Calculated properties

KAg2SbS4 in I-42m by vdW-DF2 → cell length a 7.083 Å, unit-cell edge length c 9.001 Å [experimental value: a = 6.886, c = 8.438 Å (diffraction)]
skutterudite CeOs4P12 by DFT-PBEsol → cell length a 8.046 Å [experimental value: a = 8.063 Å (X-ray diffraction)]
A15 Ti3Ir by r2SCANh → cell length a 4.996 Å [experimental value: a = 5.009 Å (A15)]
KVO3 in Pbcm by B3LYP → cell length a 5.387 Å, b-axis length 10.911 Å, unit-cell edge length c 5.722 Å [experimental value: a = 5.176, b = 10.794, c = 5.68 Å (diffraction, on the paper's own axes)]